When betaII-VLi3O4 is calculated with r2SCAN, the net moment is 0.00 μB per atom.
We ran GFN1-xTB (tight binding) on W4S7Te [P3m1] (ε_[11-20] = -3%, uniaxial) and found that its energy relative to the unstrained cell is 11.44 meV/atom and its uniaxial stress, positive in tension is -7.376 GPa.
When YGa2B3As6 [P3m1] (at the lattice parameters of Ga2InB3As6) is calculated with PBE+D2, the density of states within about 0.4 eV of the Fermi level is 0.503 states/eV per atom.
When Ge7C [Pmn21] is calculated with PBEsol, the lowest optical phonon at the zone centre (negative if imaginary) is 41.84 cm⁻¹.
When hexagonal ZnS (ε_[11-20] = -2.4%, uniaxial) is calculated with PBEsol, the hole mass (harmonic mean over directions) is 0.430 m_e, the energy relative to the unstrained cell is 3.487 meV/atom and the uniaxial stress, positive in tension is -2.325 GPa. Experimentally, unstrained ZnS (P63mc) has a hole mass of 0.49 m_e (in the basal plane, top).
We ran PBEsol on NiCoRuSi6 [P3m1] and found that its lattice constant a is 3.822 Å, its lattice constant c is 9.517 Å, its density is 5.340 g/cm³, its mean distance to the nearest neighbour is 2.315 Å, its shortest distance from Co to its first shell of neighbours is 2.257 Å and its longest distance from Co to its first shell of neighbours is 2.343 Å.
We ran TPSS on InYN2 [C2/m] (ε_[100] = +2%, uniaxial) and found that its calculated band gap is 0.52 eV.
We ran SevenNet-0+D3(BJ) (machine-learned potential) on TiZrBa2O6 [Pmm2] (-2% biaxial strain parallel to (001)) and found that its volume is 13.9 Å³ per atom.